{"formula": "LaEu3Fe4C4", "sg": "I4mm", "xc": "HSE", "remark": "doubtful: the cell isn't fully relaxed", "calculated band gap [eV]": 0.00}
{"formula": "InGaMgO4", "sg": "Imma", "xc": "HSE", "calculated band gap [eV]": 3.91}
{"formula": "CuYTe2", "sg": "I-42d", "case": "with the lattice vectors of CuInTe2", "xc": "HSE", "calculated band gap [eV]": 1.89, "experimental value": "unstrained CuYTe2 (low-temperature trigonal, P-3m1): band gap 0.6 eV (ceramic)"}
{"formula": "HfAgGa", "sg": "P-6m2", "case": "with the lattice vectors of HfPdGa", "xc": "mBEEF", "calculated band gap [eV]": 0.00}
{"formula": "RbH", "sg": "R3m", "xc": "BLYP", "calculated band gap [eV]": 3.03, "experimental value": "RbH (Fm-3m): optical gap 4.91 eV (at an unstated temperature, by optical transmission)"}
{"formula": "NaMgP", "sg": "R-3m", "xc": "HSE", "calculated band gap [eV]": 2.37}
{"formula": "Ba2FeO2F2", "sg": "I4/mmm", "xc": "HSE", "remark": "doubtful", "calculated band gap [eV]": 1.95}
{"formula": "Cs3K2AuSb2", "sg": "R-3m", "case": "biaxially strained by +2.4% in the (0001) plane", "xc": "GGA-PBEsol", "calculated band gap [eV]": 0.97}
{"formula": "SrZrPd2", "sg": "P4/mmm", "xc": "HSE", "calculated band gap [eV]": 0.00}
{"formula": "ZnSiO3", "sg": "Amm2", "xc": "HSE", "calculated band gap [eV]": 4.86}
{"formula": "Nb2PtNi", "sg": "I4/mmm", "xc": "N12", "calculated band gap [eV]": 0.00}
{"formula": "LuWN3", "sg": "Pm", "xc": "GGA-PBEsol", "calculated band gap [eV]": 0.69}
{"formula": "RePd2", "sg": "Cmcm", "case": "with the lattice vectors of ReNi2", "xc": "HSE", "calculated band gap [eV]": 0.00}
{"formula": "HfNi4Ga", "sg": "Cmmm", "xc": "r²SCAN+SOC", "calculated band gap [eV]": 0.00}
{"formula": "Ga2AsBi", "sg": "I-42d", "xc": "HSE12s", "calculated band gap [eV]": 0.00}
{"formula": "BaSr3O4", "sg": "Pm-3m", "case": "at 8 GPa", "xc": "N12-SX", "calculated band gap [eV]": 3.77}